Within r2SCAN+rVV10, TiVO4(NO3) (P21/m) is found to have a density of 2.80 g/cm³, an energy above competing phases of 51 meV/atom and a cohesive energy of 5.39 eV/atom.
tetragonal WGaSi (P4/nmm) was studied in r2SCAN meta-GGA, where its formation energy equals -0.10 eV/atom.
Within r2SCAN meta-GGA, orthorhombic ScIrH3 (Cmcm) is found to have a magnetic moment of 0.00 μB/atom.
orthorhombic BaN4 (Fmmm) was studied in r2SCAN meta-GGA, where its formation energy equals -0.40 eV/atom.
V3Co2Ru6Zn (P-3m1) (double counting: fixed, bands: pbesol, kelvin: 600) was studied in PBEsol+DMFT at 600 K with a fixed double counting, where its magnetic ions' share of the states at the poorer edge of the gap by DMFT, taken as 0 if there is no gap or a wide band sets it equals 0.00 %.
Within r2SCAN meta-GGA, orthorhombic SrZrO3 (Imma) is found to have a magnetic moment of 0.00 μB/atom.
Within r2SCAN meta-GGA, monoclinic Fe2Al9 (P2_1/c) is found to have a volume of 15.0 Å³/atom.
Within r2SCAN meta-GGA, the (010) orthorhombic MnFeCo surface (Cmcm) is found to have a surface energy of 1.62 J/m2.
Within GGA-PBEsol, the (10-12) surface of NbWFe4 (P63mc) is found to have a surface energy of 3.50 J/m2.
Within r2SCANh, rhombohedral Zn2W3O8 (R3m) is found to have a theoretical least direct gap of 2.22 eV, a density of 9.08 g/cm³ and an energy above competing phases of 115 meV/atom.
orthorhombic CsRb5Te3 (Pnma) was studied in GGA-PBEsol, where its bulk modulus equals 12 GPa.
monoclinic Ni2SnTe3 (Pc) was studied in r2SCAN+rVV10, where its volume equals 21.0 Å³/atom.
Within HSEsol, hexagonal BaAuP (P6_3/mmc) is found to have a theoretical band gap of 0.00 eV.
Within r2SCAN+rVV10, rhombohedral Sn4As2Se (R-3m) is found to have a volume of 26.3 Å³/atom.
orthorhombic Ba3SnO (Cmcm) was studied in r2SCAN meta-GGA, where its volume equals 33.3 Å³/atom. Measurements on Ba3SnO (Pm-3m) find a volume of 32.34 Å³/atom (diffraction).
monoclinic Ti2Zn3Sn (Pm) was studied in r2SCAN meta-GGA, where its formation energy equals -0.20 eV/atom.
cubic Cu3AlO6 (Ia-3) was studied in r2SCAN meta-GGA, where its volume equals 9.5 Å³/atom.
rhombohedral La2Th3 (R-3m) was studied in r2SCAN+rVV10, where its theoretical band gap equals 0.00 eV.
monoclinic La2(Te2O4)(SO4)2 (P2_1/c) was studied in r2SCAN+rVV10, where its volume equals 14.5 Å³/atom.
the (010) monoclinic Ca2CuTaO6 surface (P2_1/c) was studied in r2SCAN meta-GGA, where its ionization potential equals 6.23 eV.
Within HSE06 hybrid DFT, rhombohedral Sr2Zr7O16 (R-3) is found to have a theoretical least direct gap of 5.89 eV, a theoretical band gap with spin-orbit coupling of 5.73 eV, a density of 5.62 g/cm³ and an energy above competing phases of -8 meV/atom.
AgGeSb2 (P63/mmc) was studied in r2SCAN+rVV10, where its density equals 7.44 g/cm³, its energy above competing phases equals 225 meV/atom, its cohesive energy equals 2.98 eV/atom and its states at Fermi level equals 0.45 per eV per atom.
rhombohedral Cu4Nb3WO12 (R-3) (double counting: following, bands: pbesol, kelvin: 600) was studied in PBEsol+DMFT at 600 K, where its magnetic ions' share of the states at the poorer edge of the gap by DMFT, taken as 0 if there is no gap or a wide band sets it equals 0.00 %.
NiIn3O6 (R-3) was studied in r2SCAN+U, where its density equals 6.97 g/cm³, its energy above competing phases equals 70 meV/atom and its states at Fermi level equals 0.07 per eV per atom.